Simulation summary

ordered AlSe$_{0.5}$S$_{0.5}$, free-standing 2D crystal, lattice fixed to that of Ga$_2$SeS by GGA-PBEsol → computed smallest direct gap 2.599 eV
tetragonal AlTaCo$_6$ (space group P4/mmm) by SevenNet-l3i5 (machine-learned potential) → bulk modulus 203 GPa
trigonal MgCd$_5$S$_6$ (space group P3m1) by PET-OMat-S (machine-learned potential) → volume 26 Å³ per atom
2H-silicon carbide (space group P6$_3$mc), pressure 12 GPa, wurtzite (B4) input structure by GGA-PBEsol → enthalpy relative to the P63mc (form 1) structure 3.81 meV/atom
monoclinic PdFe (space group C2/m) by EAM (force field) → shear modulus (Hill average) 52.71 GPa, Young's modulus (Hill average) 143.8 GPa, Poisson's ratio (Hill average) 0.364, longitudinal speed of sound in a polycrystal 4.929 km/s, transverse speed of sound in a polycrystal 2.278 km/s, elastic Debye temperature 322.7 K
In6AlP4As3 (space group R3m), +1% uniaxial strain along [0001] by PET-OMat-S (machine-learned potential) → volume 27 Å³ per atom
rhombohedral Lu$_4$IrCuZn$_2$ (space group R-3m) by PET-MAD-S 1.6 (machine-learned potential) → formation energy -0.6 eV per atom
hexagonal ThMn$_2$ (space group P6$_3$/mmc), alternating spin-up and spin-down (11-20) planes by GGA-PBEsol → volume 16 Å³ per atom
rhombohedral ordered Mg$_{0.6}$Zn$_{0.4}$O (space group R-3m) by SevenNet-l3i5+D3(BJ) (machine-learned potential) → shear modulus (Hill average) 86.09 GPa, Young's modulus (Hill average) 219.2 GPa, elastic constant C11 286.1 GPa, elastic constant C12 99.78 GPa, elastic constant C13 95.62 GPa, elastic constant C33 293.5 GPa
tetragonal CoAgAl$_2$ (space group P4/mmm), uniaxially strained by +1% along [001] by GGA-PBEsol → lattice constant a 2.840 Å, lattice constant c 6.765 Å, density 6.719 g/cm³, mean distance to the nearest neighbour 2.542 Å, shortest distance from Ag to its first shell of neighbours 2.821 Å, longest distance from Ag to its first shell of neighbours 2.840 Å
trigonal Ag$_3$IBr$_2$ (space group P-3m1) by GFN1-xTB (tight binding) (remark: doubtful) → hole mass (harmonic mean over directions) 0.518 m_e
A-type lanthanum oxide by r²SCAN → electron effective mass 1.31 electron masses
delta-titanium nitride, uniaxially strained by +1.5% along [110] by GGA-PBEsol → lowest optical phonon at the zone centre (negative if imaginary) 516.0 cm⁻¹
delafossite CuAlO2 (space group R-3m) by PET-OMat-S (machine-learned potential) → volume 10 Å³ per atom; vs experiment: volume = 10.04 Å³/atom (diffraction)
rhombohedral ordered In$_{0.5}$Ga$_{0.5}$Se$_{0.5}$Te$_{0.5}$ (space group R3m), (0001) in-plane biaxial strain of -1.5% by LDA → energy relative to the unstrained cell 3.675 meV/atom, mean in-plane stress, positive in tension -1.425 GPa
lithium niobite (LiNbO$_2$), under biaxial strain of +1% in the (0001) plane, other dimensions fixed by GGA-PBE → lowest optical phonon at the zone centre (negative if imaginary) 62.14 cm⁻¹, mean electronic relative permittivity 8.763